{"formula": "AlAuS2", "sg": "No. 13", "case": "+2.25% strain along the [001] axis, no transverse cell relaxation", "xc": "DFT (r2SCAN)", "lowest optical phonon at the zone centre (negative if imaginary) [cm⁻¹]": 47.20}
{"formula": "InLuO3", "sg": "No. 74", "xc": "hybrid DFT (HSE06)", "calculated smallest direct gap [eV]": 3.461}
{"formula": "Co3RuZr2", "sg": "No. 166", "xc": "MACE-MPA-0 (machine-learned potential)", "shear modulus (Hill average) [GPa]": 49.31, "Young's modulus (Hill average) [GPa]": 135.0, "elastic constant C11 [GPa]": 239.7, "elastic constant C12 [GPa]": 140.5, "elastic constant C13 [GPa]": 136.8, "elastic constant C33 [GPa]": 240.4}
{"formula": "arsenic triselenide (As2Se3)", "sg": "No. 12", "case": "+3% strain along the [100] axis, no transverse cell relaxation", "xc": "rVV10", "calculated band gap [eV]": 0.5, "lab value": "unstrained As2Se3 (amorphous): optical gap 1.8 eV (bulk glass)"}
{"formula": "Zn2CuMgO4", "sg": "No. 25", "xc": "rVV10", "elastic Debye temperature [K]": 323.4}
{"formula": "AlRuZr4N2", "sg": "No. 187", "xc": "DFT (r2SCAN)", "density [g/cm³]": 6.873, "mean distance to the nearest neighbour [Å]": 2.424, "lattice constant a [Å]": 3.217, "lattice constant c [Å]": 14.05, "mean distance from the Zr site to its 3 nearest neighbours [Å]": 2.275}
{"formula": "Al2LiKSi2", "sg": "No. 99", "xc": "MACE-MPA-0 (machine-learned potential)", "volume [Å³ per atom]": 23}
{"formula": "Zn2AgPd", "sg": "No. 225", "xc": "DFT (r2SCAN)", "density of states within about 0.2 eV of the Fermi level [states/eV per atom]": 0.295, "mean Fermi velocity [10⁵ m/s]": 12.07, "Drude plasma energy (mean over directions) [eV]": 8.989, "resistivity times mean free path, ρλ (mean over directions) [10⁻¹⁶ Ω m²]": 7.653}
{"formula": "IrPbRbH6", "sg": "No. 156", "xc": "DFT (r2SCAN)", "lowest optical phonon at the zone centre (negative if imaginary) [cm⁻¹]": 58.17, "mean electronic relative permittivity": 4.682, "long-wavelength refractive index (mean over directions)": 2.164, "birefringence (extraordinary less ordinary index)": -0.500}
{"formula": "SrAs2", "sg": "No. 11", "xc": "DFT-PBEsol", "volume [Å³ per atom]": 25}
{"formula": "Pd3Zr3Ti2HfMg3", "sg": "No. 35", "xc": "DFT (r2SCAN)", "density of states within about 0.4 eV of the Fermi level [states/eV per atom]": 0.597, "highest zone-centre vibration of the computed cell [cm⁻¹]": 271.3, "energy of mixing from MgHfZrPd and MgTiZrPd in the P4mm structure [meV/atom]": 8.020}
{"formula": "Cs2TiBr5I", "sg": "I4mm", "case": "-1% biaxial strain in the (110) plane", "xc": "DFT-PBEsol", "remark": "without LO-TO splitting", "top optical phonon [cm⁻¹]": 254}
{"formula": "MnCuAs", "sg": "No. 129", "xc": "DFT-PBEsol", "remark": "not the ground state", "density of states within about 0.2 eV of the Fermi level [states/eV per atom]": 0.649, "spin polarisation near the Fermi level [%]": -10.64, "largest spin moment on one atom [μB]": 2.781, "lab value": "MnCuAs (tetragonal Cu2Sb type, P4/nmm): ordered moment 3.6 μB (film, for Mn, 300 K, neutron diffraction)"}
{"formula": "Zn2CaSe3", "sg": "No. 156", "xc": "PET-OMat-S (machine-learned potential)", "remark": "without LO-TO splitting", "top optical phonon [cm⁻¹]": 254}
{"formula": "Ge3Si2C", "sg": "No. 119", "case": "(001)-plane biaxial strain: +1%", "xc": "DFT (r2SCAN)", "volume [Å³ per atom]": 18}
{"formula": "La6Ge2Se3S", "sg": "C2", "xc": "PET-OMAD-S (machine-learned potential)", "transverse speed of sound in a polycrystal [km/s]": 1.815, "elastic Debye temperature [K]": 200.6}
{"formula": "Zn2Mg2SSe3", "sg": "No. 156", "xc": "PET-OMAD-S (machine-learned potential)", "remark": "without LO-TO splitting", "top optical phonon [cm⁻¹]": 366}
{"formula": "CaSrSF2", "sg": "No. 107", "case": "(1+1) SL", "xc": "DFT (r2SCAN)", "static permittivity": 14}
{"formula": "SnSc", "sg": "No. 63", "xc": "DFT-PBEsol", "volume [Å³ per atom]": 23}
{"formula": "rock-salt gallium telluride", "xc": "HISS+SOC", "density of states within about 0.2 eV of the Fermi level [states/eV per atom]": 0.375, "mean Fermi velocity [10⁵ m/s]": 11.90}
{"formula": "In2AgCuS2Se2", "sg": "No. 1", "xc": "GW (G0W0 from r²SCAN)", "calculated smallest direct gap [eV]": 0.477}
{"formula": "Al3NAs2", "sg": "P3m1", "xc": "DFT (r2SCAN)", "remark": "without LO-TO splitting", "top optical phonon [cm⁻¹]": 682}
{"formula": "wolframite indium tantalate", "case": "uniaxial [010] strain of +1%", "xc": "DFT (r2SCAN)", "lattice constant a [Å]": 4.818, "lattice constant b [Å]": 5.857, "lattice constant c [Å]": 5.161, "density [g/cm³]": 8.205, "mean distance to the nearest neighbour [Å]": 1.963, "shortest distance from Ta to its first shell of neighbours [Å]": 1.893, "lab value": "InTaO4 (wolframite, P2/c): a = 4.826, b = 5.775, c = 5.155 Å (powder XRD, on the paper's own axes)"}
{"formula": "Co3In2Ge", "sg": "Cmmm", "xc": "PBEsol+DMFT", "largest lasting moment of a d shell in the paramagnet [μB]": 0.283, "largest instantaneous moment of a d shell [μB]": 1.413, "mass enhancement of the quasiparticles": 1.544}
{"formula": "Ba3Sb2O8", "sg": "No. 166", "case": "same cell size and shape as Ba3As2O8", "xc": "DFT (r2SCAN)", "lowest optical phonon at the zone centre (negative if imaginary) [cm⁻¹]": -41.68, "mean electronic relative permittivity": 3.667, "long-wavelength refractive index (mean over directions)": 1.915, "birefringence (extraordinary less ordinary index)": 0.054}
{"formula": "VRbCl6", "sg": "No. 216", "xc": "MACE-MPA-0 (machine-learned potential)", "bulk modulus [GPa]": 5}
{"formula": "Al3GaN2P2", "sg": "No. 156", "case": "(0001)-plane biaxial strain: +1.5%", "xc": "MACE-MPA-0 (machine-learned potential)", "volume [Å³ per atom]": 16}
{"formula": "Fe2AsPTe2", "sg": "P-1", "xc": "hybrid DFT (HSE06)", "density [g/cm³]": 7.723, "mean distance to the nearest neighbour [Å]": 2.353, "lattice constant a [Å]": 6.022, "lattice constant b [Å]": 6.075, "lattice constant c [Å]": 6.085, "mean distance from P to its 3 nearest neighbours [Å]": 2.238}
{"formula": "W5Ta", "sg": "No. 65", "case": "uniaxial [001] strain of -1.2%", "xc": "hybrid DFT (HSE06)", "volume [Å³ per atom]": 16}
{"formula": "wurtzite cadmium sulfide", "case": "uniaxial [0001] strain of +2%", "xc": "PET-OMAD-S (machine-learned potential)", "energy relative to the unstrained cell [meV/atom]": 1.980, "uniaxial stress, positive in tension [GPa]": 1.328}
{"formula": "Pb3Ba4O10", "sg": "No. 139", "xc": "SOGGA", "density of states within about 0.4 eV of the Fermi level [states/eV per atom]": 0.463}
{"formula": "La2BaO4", "sg": "No. 227", "xc": "DFT (r2SCAN)", "energy of formation [eV per atom]": -3.4}